{"formula": "PbTc3Mo5W10Sb", "sg": "Amm2", "xc": "r²SCAN+rVV10", "calculated band gap [eV]": 0.00}
{"formula": "ScBO3", "sg": "Cmcm", "xc": "HSE06 hybrid DFT", "calculated band gap [eV]": 5.94}
{"formula": "Mo6Ni3GaN2", "sg": "R32", "case": "neutral N vacancy, N-rich", "xc": "r2SCAN meta-GGA", "defect formation energy [eV]": 1.87}
{"formula": "CdIn6SnTe8Se4", "sg": "P1", "case": "interstitial Ag", "xc": "r²SCAN+rVV10", "volume that one added Ag atom takes up [Å³]": 21.5, "change of the cell's net moment with one Ag atom added [μB]": 0.00}
{"formula": "Ga4ZnNi4Co3", "sg": "Pmma", "xc": "r2SCAN meta-GGA", "energy of formation [eV per atom]": -0.26}
{"formula": "ZnAu4", "sg": "C2/m", "xc": "r2SCAN meta-GGA", "shear modulus [GPa]": 16, "Young's modulus [GPa]": 47}
{"formula": "Co2FeGe4", "sg": "C2/m", "case": "H_i", "xc": "r2SCAN meta-GGA", "remark": "in a cell of 14 atoms", "volume that one added H atom takes up [Å³]": 6.0}
{"formula": "TcPtP8F24", "sg": "P-43m", "case": "(221) surface plane", "xc": "r²SCAN+rVV10", "remark": "perhaps lowered by a distortion", "surface energy [J/m²]": 0.08}
{"formula": "Cd30SnSe21S11", "sg": "Cm", "case": "(100) surface", "xc": "r²SCAN+rVV10", "remark": "may be polar", "surface energy [J/m²]": 0.57}
{"formula": "Mg2IrO4", "sg": "Imma", "xc": "r2SCAN meta-GGA", "energy of formation [eV per atom]": -2.03}
{"formula": "Ni2GeSi", "sg": "P21/m", "xc": "r2SCAN meta-GGA", "energy of formation [eV per atom]": -0.36}
{"formula": "lanthanum monosilicide", "sg": "Cmcm", "xc": "r2SCAN meta-GGA", "density [g/cm³]": 5.35, "energy above competing phases [meV/atom]": -32, "cohesive energy [eV/atom]": 5.11, "states at Fermi level [per eV per atom]": 0.46, "expt.": "LaSi (Pnma): density = 5.43 g/cm³ (X-ray)"}
{"formula": "Zn2AuPd8", "sg": "C2/m", "case": "(51-1) surface plane", "xc": "r2SCAN meta-GGA", "work function [eV]": 5.04}
{"formula": "LuAg3Sb2S6", "sg": "R3", "xc": "HSE06 hybrid DFT", "calculated least direct gap [eV]": 2.47}
{"formula": "In2Nb3C2", "sg": "P-3m1", "xc": "r2SCAN meta-GGA", "bulk modulus [GPa]": 157}
{"formula": "WTa7Si16", "sg": "I4/mmm", "case": "(101) surface plane", "xc": "RPBE", "adsorption energy of H by RPBE [eV]": -0.38, "adsorption energy of N by RPBE [eV]": -1.22, "adsorption energy of H less that of N by RPBE [eV]": 0.84}
{"formula": "GdSb8(BF3)2(BF4)5F38", "sg": "Cm", "case": "(111) surface", "xc": "r²SCAN+rVV10", "remark": "perhaps lowered by a distortion", "surface energy [J/m²]": 0.20}
{"formula": "CdP2O6N2H6", "sg": "P3", "xc": "HSE06 hybrid DFT", "calculated least direct gap [eV]": 6.33}
{"formula": "Ru4Ti2CsAs2", "sg": "I4/mmm", "xc": "r2SCAN meta-GGA", "volume [Å³ per atom]": 20.6}
{"formula": "Rh2BiTe", "sg": "P-6m2", "case": "(10-10) surface", "xc": "r2SCAN meta-GGA", "remark": "on the Bi side of (10−10), next to Rh", "energy of H2's fragments side by side in r2SCAN [eV]": -0.04}
{"formula": "SnIn6Pb11Te12I6", "sg": "P2", "xc": "r²SCAN+rVV10", "net moment [μB per atom]": 0.00}
{"formula": "Tl3Sb", "sg": "P6_3/m", "case": "spin polarization neglected", "xc": "r²SCAN+rVV10", "density [g/cm³]": 9.93, "cohesive energy [eV/atom]": 2.50, "states at Fermi level [per eV per atom]": 0.12}
{"formula": "TaIrSr2O6", "sg": "P2_1/c", "xc": "r2SCAN meta-GGA", "shear modulus [GPa]": 73, "Young's modulus [GPa]": 194}
{"formula": "LuBa2Si2O6F3", "sg": "P4/mmm", "xc": "PBEsol ΔSCF, scaled to measurement", "estimated energy of Ce³⁺'s lowest 4f-5d absorption [eV]": 3.36}